DFT results

crystal & space group & case & lab value & method & result \\
\hline
IrRu$_{6}$ & P$\bar{3}$m1, trigonal & - & - & PBEsol & lattice constant a 2.694 Å; lattice constant c 29.87 Å; density 14.13 g/cm³; mean distance to the nearest neighbour 2.627 Å; shortest distance from Ru to its first shell of neighbours 2.598 Å; longest distance from Ru to its first shell of neighbours 2.694 Å \\
CdHgSr$_{4}$Ge$_{2}$ & R$\bar{3}$m, rhombohedral & - & - & PBEsol & lattice constant a 5.461 Å; lattice constant c 26.76 Å; density 5.830 g/cm³; mean distance to the nearest neighbour 3.332 Å; shortest distance from Ge to its first shell of neighbours 3.330 Å; longest distance from Ge to its first shell of neighbours 3.360 Å \\
Hg$_{2}$Ag$_{3}$Zr$_{3}$ & Pmm2, orthorhombic & at 2 GPa & - & PBEsol & lattice constant a 4.932 Å; lattice constant b 5.844 Å; lattice constant c 5.303 Å; density 10.85 g/cm³; mean distance to the nearest neighbour 2.890 Å; shortest distance from Ag to its first shell of neighbours 2.838 Å \\
Co$_{4}$GeSi$_{3}$ & R3, rhombohedral & +1.5% uniaxial strain along [0001] & - & PBEsol & lattice constant a 6.245 Å; lattice constant c 7.848 Å; density 7.380 g/cm³; mean distance to the nearest neighbour 2.319 Å; shortest distance from Ge to its first shell of neighbours 2.371 Å; longest distance from Ge to its first shell of neighbours 2.763 Å \\
Hg$_{2}$CdTe$_{3}$ & C2, monoclinic & +0.75% uniaxial strain along [100] & - & PBEsol & lattice constant a 7.850 Å; lattice constant b 4.527 Å; lattice constant c 10.19 Å; density 8.228 g/cm³; mean distance to the nearest neighbour 2.747 Å; shortest distance from Cd to its first shell of neighbours 2.802 Å \\
HfGe$_{5}$N$_{8}$ & I$\bar{4}$, tetragonal & - & - & r2SCAN & lattice constant a 6.962 Å; lattice constant c 6.918 Å; density 6.474 g/cm³; mean distance to the nearest neighbour 1.856 Å \\
Sb2STe2 & Cm & at 4.5 GPa & - & r2SCAN+D3(BJ) & lattice constant a 14.41 Å; lattice constant b 4.024 Å; lattice constant c 9.265 Å; density 6.574 g/cm³; mean distance to the nearest neighbour 2.707 Å; shortest distance from Sb to its first shell of neighbours 2.473 Å \\
Fe4SnSi3 & R3 & - & - & PBE & lattice constant a 6.480 Å; lattice constant c 8.256 Å; density 7.075 g/cm³; mean distance to the nearest neighbour 2.345 Å; shortest distance from Sn to its first shell of neighbours 2.521 Å; longest distance from Sn to its first shell of neighbours 2.902 Å \\
CuInO & C2/c, monoclinic & at 5 GPa & - & r2SCAN & lattice constant a 6.756 Å; lattice constant b 5.934 Å; lattice constant c 10.44 Å; density 6.531 g/cm³; mean distance to the nearest neighbour 1.982 Å; shortest distance from O to its first shell of neighbours 1.807 Å \\
TaNb2C3 & C2/m & Immm order & - & PBE & lattice constant a 5.485 Å; lattice constant b 9.512 Å; lattice constant c 3.170 Å; density 9.906 g/cm³; mean distance to the nearest neighbour 2.234 Å \\
BaCuF4 & Cmc21 & -3% uniaxial strain along [001] & BaCuF4 (Cmc21): a = 4.476, b = 13.972, c = 5.551 Å (diffraction, on the paper's own axes) & PBEsol & lattice constant a 4.392 Å; lattice constant b 14.02 Å; lattice constant c 5.424 Å; density 5.507 g/cm³; mean distance to the nearest neighbour 2.083 Å; shortest distance from Cu to its first shell of neighbours 1.912 Å \\
GeSi3O8 & C2 & -0.8% biaxial strain in the (001) plane & - & LDA & lattice constant a 6.893 Å; lattice constant b 6.883 Å; lattice constant c 6.816 Å; density 2.926 g/cm³; mean distance to the nearest neighbour 1.623 Å; shortest distance from Si to its first shell of neighbours 1.609 Å \\
lithium calcium hexafluoroaluminate & P$\bar{3}$1c, trigonal & -1% biaxial strain in the (0001) plane & unstrained LiCaAlF6 (P-31c): a = 5.008, c = 9.643 Å; unstrained LiCaAlF6 (colquiriite, P-31c): density 2.94 g/cm³ (measured specific gravity) & PBE & lattice constant a 5.022 Å; lattice constant c 9.850 Å; density 2.902 g/cm³; mean distance to the nearest neighbour 1.903 Å; shortest distance from F to its first shell of neighbours 1.830 Å; longest distance from F to its first shell of neighbours 2.015 Å \\
CdHgSTe & P4/mmm & at 1.5 GPa & - & PBEsol & lattice constant a 4.019 Å; lattice constant c 5.790 Å; density 8.393 g/cm³; mean distance to the nearest neighbour 2.842 Å; shortest distance from Hg to its first shell of neighbours 2.842 Å; longest distance from Hg to its first shell of neighbours 2.895 Å \\
Ge$_{5}$Si$_{3}$ & Cm, monoclinic & - & - & PBE & lattice constant a 27.16 Å; lattice constant b 3.983 Å; lattice constant c 6.883 Å; density 4.126 g/cm³; mean distance to the nearest neighbour 2.425 Å; β of the conventional cell 104.7 ° \\
InAlP2 & P-4m2 & -0.5% biaxial strain in the (001) plane & - & PBE & lattice constant a 4.024 Å; lattice constant c 5.760 Å; density 3.628 g/cm³; mean distance to the nearest neighbour 2.438 Å; shortest distance from P to its first shell of neighbours 2.400 Å; longest distance from P to its first shell of neighbours 2.553 Å \\
TaGe2 & P6222 & -0.5% uniaxial strain along [0001] & unstrained TaGe2 (CrSi2 type, P6222): density 11.392 g/cm³ (X-ray density); unstrained TaGe2 (hexagonal, P6222): a = 4.95, c = 6.74 Å & r2SCAN & lattice constant a 4.977 Å; lattice constant c 6.709 Å; density 11.29 g/cm³; mean distance to the nearest neighbour 2.651 Å; shortest distance from Ge to its first shell of neighbours 2.644 Å; longest distance from Ge to its first shell of neighbours 2.901 Å \\
Ag$_{2}$Li & P$\bar{3}$m1, trigonal & - & - & PBE & lattice constant a 2.921 Å; lattice constant c 6.898 Å; density 7.255 g/cm³; mean distance to the nearest neighbour 2.787 Å \\
H$_{2}$TaNbS$_{6}$ & R3, rhombohedral & - & - & PBE+D3(BJ) & lattice constant a 5.774 Å; lattice constant c 16.68 Å; density 4.842 g/cm³; mean distance to the nearest neighbour 1.965 Å \\
CsOs2O6 & Fd-3m & at 6 GPa & CsOs2O6 (β-pyrochlore, Fd-3m) at ambient pressure: a = 10.149 Å & r2SCAN & lattice constant a 10.03 Å; density 8.034 g/cm³; mean distance to the nearest neighbour 2.025 Å; shortest distance from Os to its first shell of neighbours 1.891 Å; longest distance from Os to its first shell of neighbours 1.891 Å; change in volume -3.655 % \\
CoPtGeSi & Pm, monoclinic & at 7.5 GPa & - & PBEsol & lattice constant a 5.311 Å; lattice constant b 3.366 Å; lattice constant c 5.910 Å; density 11.15 g/cm³; mean distance to the nearest neighbour 2.308 Å; mean distance from the Co site to its 10 nearest neighbours 2.503 Å \\
HfSnO4 & Cmmm & +1% biaxial strain in the (001) plane & - & PBE & lattice constant a 6.915 Å; lattice constant b 6.966 Å; lattice constant c 3.203 Å; density 7.773 g/cm³; mean distance to the nearest neighbour 2.094 Å; shortest distance from O to its first shell of neighbours 2.086 Å \\
MgGe$_{2}$SnTe$_{5}$ & P3m1, trigonal & -0.5% uniaxial strain along [0001] & - & rev-vdW-DF2 & lattice constant a 4.266 Å; lattice constant c 16.24 Å; density 6.010 g/cm³; mean distance to the nearest neighbour 2.935 Å; shortest distance from Te to its first shell of neighbours 2.832 Å; longest distance from Te to its first shell of neighbours 3.249 Å \\
Na$_{6}$Cl$_{5}$I & Cmmm, orthorhombic & +0.5% biaxial strain in the (001) plane & - & PBEsol & lattice constant a 5.821 Å; lattice constant b 17.25 Å; lattice constant c 5.772 Å; density 2.533 g/cm³; mean distance to the nearest neighbour 2.805 Å; shortest distance from I to its first shell of neighbours 2.886 Å \\